We ran WC on MnCo2Sn in Fm-3m (remark: doubtful: it includes the strain energy of another functional's geometry) and found that its ΔE$_{f}$ is -0.11 eV atom⁻¹. In experiments on it, the formation enthalpy is -62.5 kJ/mol (give or take 0.029, at 298 K, by direct synthesis calorimetry).
We ran PET-OMAD-S (machine-learned potential) on CsRbMgCdSb2 in Pm (2 + 2 superlattice) and found that its ΔE$_{f}$ is -0.50 eV atom⁻¹.
We ran GGA-PBEsol on Zr4Pt4SiGe3 in Pm and found that its ΔE$_{f}$ is -1.11 eV atom⁻¹.
We ran GGA-PBEsol on xenotime-type DyAsO$_{4}$ and found that its ΔE$_{f}$ is -2.36 eV atom⁻¹.